Computed values

The (11-20) surface of Ag1 Al1 in P-6m2, No. 187 (film thickness 8.8 Å) was studied in PBEsol, where its work function equals 4.17 eV. The (1 0 0) surface of Fe1 Mn1 Ni2 in I-4m2, No. 119 (film thickness 3.6 Å) was studied in PBE, where its N(E) within ~0.2 eV of E_F equals 1.068 states/eV per atom, its spin polarization near the Fermi level equals -62.98 % and its largest local magnetic moment (spin contribution) equals 3.893 μB. A Cd_Sn center in Au1 Ni2 Sn1 in P4/mmm, No. 123 (on 1 of 8 sublattice sites) was studied in PBE, where its energy of substitution equals 0.06 eV. The (11-20) surface of Al2NP in P3m1 (6.9 Å film) was studied in PBEsol, where its E_surf equals 0.47 J/m^2. A Cd_In center in Ga1 In1 Te2 in R-3m, No. 166 (on 1 of 13 sublattice sites) was studied in r2SCAN, where its N(E) within ~0.4 eV of E_F equals 0.379 states/eV per atom. Within PBE, the (1 0 0) surface of O1 Rb1 Tl1 in P4/nmm, No. 129 (film thickness 10.2 Å) (remark: doubtful: it includes the strain energy of another functional's geometry) is found to have an E_surf of 0.16 J/m^2. A V_Mo^0 center (site 1 of 3) in Mo3 Se1 Te7 W1 in P3m1, No. 156 (36-site supercell) was studied in HSE06 (remark: doubtful: the moment doesn't fit the electron count, so bands are partly filled on this k-mesh), where its calculated electronic gap between occupied and empty levels equals 0.000 eV, its M_tot per cell equals 2.5 μB and its largest local magnetic moment (spin contribution) equals 0.370 μB. The (1 1 0) surface of aluminium (film thickness 8.5 Å) was studied in PBE (remark: doubtful), where its N(E) within ~0.2 eV of E_F equals 0.577 states/eV per atom. Within LDA, a 2D sheet of Hf1 Se1 Te1 is found to have a work function of 5.19 eV. Within PBEsol, rutile-type silicon(IV) oxide is found to have a cell volume per atom of 7.9 A^3/atom. In the lab, it shows a volume of 7.75 Å³/atom (diffraction). Within PBEsol, the (1 0 0) surface of As1 Nb2 P1 in Imm2, No. 44 (film thickness 8.4 Å) is found to have a N(E) within ~0.2 eV of E_F of 0.700 states/eV per atom. Within LDA, a Ta_i^0 center in Nb3 Se8 Ta1 in P3m1, No. 156 (36-site supercell) is found to have a N(E) within ~0.4 eV of E_F of 0.507 states/eV per atom. Y2ScInN4 in R-3m was studied in r2SCAN+SOC (remark: doubtful), where its directionally averaged hole effective mass (harmonic mean) equals 0.436 mₑ. Within revTPSS, the (110) surface of CdHgS2 in Pmn21 (14.6 Å film) is found to have a CBM depth below vacuum of 4.70 eV. Mg2 O3 Zn1 in P2_1/m, No. 11 was studied in PBEsol, where its lattice constant a equals 5.174 angstrom, its b lattice parameter equals 2.996 angstrom and its c equals 7.329 angstrom. Within HSE06@PBE, Ga2 S1 Se1 in P3m1, No. 156 is found to have a calculated bandgap energy of 2.04 eV.